[PET-OMAD-S+D3(BJ) (machine-learned potential)] Hf₂ZrS₆ in C2/m: volume per atom = 20 Å³ per atom
[PET-OMat-S+D3(BJ) (machine-learned potential)] Ga₃PSb₂ in Imm2: volume per atom = 26 Å³ per atom
[EAM (force field)] Fe₂Ni in P3̄m1: volume per atom = 11 Å³ per atom
[vdW-DF-C09] Ge₂SiN₄ in R3m: volume per atom = 10 Å³ per atom
[PBEsol] trigonal tellurium in P3₂21: volume per atom = 32 Å³ per atom [experiment: volume 33.94 Å³/atom (diffraction)]
[MACE-MPA-0 (machine-learned potential)] NiIr₂Si₆ in Immm: volume per atom = 15 Å³ per atom
[r²SCAN] orthorhombic NiGe in Pnma: volume per atom = 13 Å³ per atom [experiment: volume 13.40 Å³/atom (diffraction)]
[MACE-MPA-0 (machine-learned potential)] LiFe₂ZnAs₂ in Pmma: volume per atom = 15 Å³ per atom